Calculated properties

* rhombohedral CuPd3Ba8 [R-3m, #166], substitutional platinum on the palladium site, sublattice concentration 1/6: SOGGA (remark: doubtful: it includes the strain energy of another functional's geometry) substitutional energy -0.6 eV
* (001) tetragonal FeHfGe surface [I4/mmm, #139], 6.6 Å thin film: PBEsol+DMFT highest long-lived on-site d-electron moment in the paramagnetic (PM) phase 1.630 μB, largest unscreened (instantaneous) d-shell local moment 2.217 μB
* KCu2BiCl6 [P-1], neutral Cl vacancy, 30-atom cell: r2SCAN meta-GGA total spin magnetic moment of the cell 1 μB, largest atomic spin magnetic moment 0.388 μB
* tetragonal Zr4HfN4 [I4/m, #87], substitutional tantalum on the hafnium site, sublattice concentration 1/4: GAM electronic density of states near the Fermi level (within about 0.4 eV) 0.390 states/eV per atom
* blue gold (In2Au), substitutional tungsten on the gold site, sublattice concentration 1/8: GGA-PBEsol electronic density of states near the Fermi level (within about 0.4 eV) 0.391 states/eV per atom
* rhombohedral Ti3MgN [R-3m, #166], substitutional zirconium on the titanium site, sublattice concentration 1/21: SG4 (remark: doubtful: it includes the strain energy of another functional's geometry) substitutional energy 0.2 eV
* monoclinic MnZnY2O6 [C2/m, #12], neutral zinc-site vacancy, 40-atom supercell: r2SCAN meta-GGA average nearest-neighbor outward relaxation at the defect site 0.071 Å, max. displacement of host atoms 0.175 Å
* (110) orthorhombic WTiB2 surface [Amm2, #38], 5.5 Å thin film: WC WF 4.3 eV
* monoclinic Mo3TaGe4Si4 [Pm, #6], substitutional gallium on the silicon site (next to 3 Ge, 3 Mo, 2 Si and 1 Ta), 6.25% Ga doping: r2SCAN meta-GGA length of lattice vector a 6.257 Å, length of lattice vector b 3.386 Å, c-axis length 8.616 Å, average distance from the dopant site to its 9 nearest neighbors 2.639 Å, ΔV/V (per-atom volumes) 0.372 %
* (11-20) rhombohedral LaCaPTe surface [R3m, #160], 10.8 Å thin film: HSE06 hybrid DFT IP 4.2 eV
* (100) tetragonal AmOCl surface [P4/nmm, #129], 9.9 Å thin film: PBEsol+SOC (remark: doubtful: differences from other cells or methods may come from unequal k-meshes, smearings or other settings) electronic density of states near the Fermi level (within about 0.2 eV) 1.083 states/eV per atom, max. abs. orbital moment on a single atom 1.779 μB
* trigonal Ge5Si [P31m, #157], substitutional gallium on the silicon site, sublattice concentration 1/6: OFR2 (remark: doubtful: it includes the strain energy of another functional's geometry) substitutional energy -0.1 eV
* tetragonal SnGaPt4Y4 [P4/m, #83]: PET-OMAD-S (machine-learned potential) formation energy per atom -1.1 eV/atom
* (100) orthorhombic SnGa2ZnSr surface [Imm2, #44], 8.9 Å thin film: PBEsol+D3(BJ) (remark: doubtful) electronic density of states near the Fermi level (within about 0.2 eV) 0.365 states/eV per atom
* monoclinic Zn5PtLa6 [C2/m, #12], neutral zinc interstitial, 36-atom supercell, elemental reference states: HSE06 hybrid DFT (remark: doubtful: it includes the strain energy of another functional's geometry) defect formation energy 0.8 eV
* tetragonal Ru5WSi4 [P4/mmm, #123]: rev-vdW-DF2 (remark: doubtful) electronic density of states near the Fermi level (within about 0.4 eV) 0.307 states/eV per atom
* NaRhS2 [P-3m1]: PBEsol+DMFT theoretical E_g 1.4 eV
* ZrCu2S3, neutral copper on the sulfur site (next to 3 Cu and 1 Zr) in a sheet, 36-atom supercell: HISS (remark: doubtful) IP 4.9 eV
* IrRh2Ni2Al5 [R3m], (11-20) surface, 4.2 Å film: r2SCAN meta-GGA electronic density of states near the Fermi level (within about 0.2 eV) 0.506 states/eV per atom
* ScIrCoSn [F-43m], (110) surface, 6.7 Å film: r²SCAN+rVV10 theoretical E_g 0.0 eV
* monoclinic Al2Si2O7 [P21/c, #14], neutral aluminum-site vacancy, 44-atom supercell, elemental reference states: SevenNet-l3i5 (machine-learned potential) defect formation energy 12.0 eV
* MgZnGeSi2O8 [Cm]: SevenNet-l3i5 (machine-learned potential) incompressibility 96 GPa
* (001) orthorhombic FeYO3 surface, 7.7 Å thin film: GGA-PBEsol electronic density of states near the Fermi level (within about 0.2 eV) 0.376 states/eV per atom, electron spin polarization in an energy window around E_F -97.62 %, largest atomic spin magnetic moment 3.528 μB
* rhombohedral Ga3Pd4Ge [R3, #146], substitutional lithium on the gallium site, sublattice concentration 1/12: r2SCAN meta-GGA substitutional energy -0.6 eV
* Zr3NbS8 [R-3m], sheet, 1 layer: rev-vdW-DF2 cleavage energy E_cl 0.4 J/m2
* (11-20) trigonal FeOsBaO6 surface [P312, #149], 7.6 Å thin film: HSE12 (remark: doubtful: this k-mesh is coarse for a metal) IP 6.3 eV
* cubic Pt2Nd [Fd-3m, #227], substitutional yttrium on the neodymium site, sublattice concentration 1/8: PET-OMat-S (machine-learned potential) substitutional energy -0.1 eV
* orthorhombic FeB [Cmcm, #63]: rev-vdW-DF2 electronic density of states near the Fermi level (within about 0.4 eV) 0.806 states/eV per atom, electron spin polarization in an energy window around E_F -52.06 %, largest atomic spin magnetic moment 1.135 μB [measured: FeB (Pnma): ordered moment = 1.1 μB (for Fe, 4 K, magnetisation)]
* Zr2TiS4Se2 [Cm]: DFT-LDA (remark: doubtful: the gap is so narrow that the bands may be inverted) hole effective mass m_h* harmonically averaged over directions 0.246 m_0
* tetragonal Al2Pt2Ba [P4/nmm, #129], neutral barium-site vacancy, 30-atom supercell: GGA-PBEsol electronic density of states near the Fermi level (within about 0.4 eV) 0.532 states/eV per atom
* (001) cubic V4MgS8 surface [F-43m, #216], 4.9 Å thin film: HISS (remark: doubtful: the cells may be in different spin or electronic states, so their differences needn't come from the stated change) IP 7.0 eV
* triclinic ZnK3F6 [P-1, #2]: HSE06 hybrid DFT electronic density of states near the Fermi level (within about 0.4 eV) 0.374 states/eV per atom